First-principles data

1. RhTeBr (P3m1): r²SCAN+rVV10 bulk modulus B0 33 GPa
2. Co2Pb5 (R-3m), keeping the Pt2Pb5 lattice: DFT-PBEsol bulk modulus B0 33 GPa
3. Ba2ZnSeO6 (Fm-3m): DFT-PBEsol bulk modulus B0 132 GPa
4. RbKNaSb (P-6m2): DFT-r2SCAN bulk modulus B0 15 GPa
5. NS2 (P-1), under 4.5 GPa pressure: r²SCAN+D3(BJ) bulk modulus B0 57 GPa
6. Au3Pd7 (C2/m): DFT-r2SCAN bulk modulus B0 175 GPa
7. KBaBi (F-43m): DFT-HSE06 bulk modulus B0 18 GPa
8. LiMgLa2Ru2Si4 (C222): PET-OMat-S (machine-learned potential) bulk modulus B0 95 GPa
9. BeGePSb (Cc): DFT-r2SCAN bulk modulus B0 72 GPa
10. IrPd2NiSi4 (Pm): MACE-MPA-0 (machine-learned potential) bulk modulus B0 161 GPa
11. TiAg6Al5 (Cmmm): PET-OMat-S (machine-learned potential) bulk modulus B0 92 GPa
12. Ta2NbVC3 (Cm): PET-OMat-S (machine-learned potential) bulk modulus B0 233 GPa
13. Zr2Pt3 (I4/mmm): PET-MAD-S 1.6 (machine-learned potential) bulk modulus B0 146 GPa
14. CoFe (Pnma), keeping the CoRh lattice: MACE-MPA-0 (machine-learned potential) bulk modulus B0 128 GPa; vs experiment: unstrained CoFe (Pm-3m): bulk modulus 188 GPa (300 K)
15. NaAg3HfTe4 (P-43m): DFT-r2SCAN bulk modulus B0 29 GPa
16. InGa2TiP4 (P-42m): PET-OMat-S (machine-learned potential) bulk modulus B0 66 GPa
17. LaCsSeTe (R3m): PET-OMat-S (machine-learned potential) bulk modulus B0 27 GPa
18. ZnAl2SiN4 (I-42m): PET-MAD-S 1.6 (machine-learned potential) bulk modulus B0 197 GPa
19. La3Au2Si4 (C2/m): DFT-r2SCAN bulk modulus B0 95 GPa
20. ordered HgSe0.8Te0.2 (R3m): SevenNet-0 (machine-learned potential) bulk modulus B0 40 GPa
21. Au3Sn4 (C2/m): PET-OMAD-S (machine-learned potential) bulk modulus B0 79 GPa
22. Al3B3P4As2 (P3m1): DFT-PBEsol bulk modulus B0 101 GPa
23. zirconium disilicide (ZrSi2) (P6222): PET-OMat-S (machine-learned potential) bulk modulus B0 120 GPa
24. holmium digallide (HoGa2) (Fd-3m): MACE-MPA-0 (machine-learned potential) bulk modulus B0 66 GPa